Computed values

C₄OS₅ [Pc, #7], at p = 2 GPa by rVV10 → cell volume per atom 16.2 Å³/atom; vs observed: C4OS5 (Pc) at ambient pressure: volume = 18.66 Å³/atom (294 K, diffraction)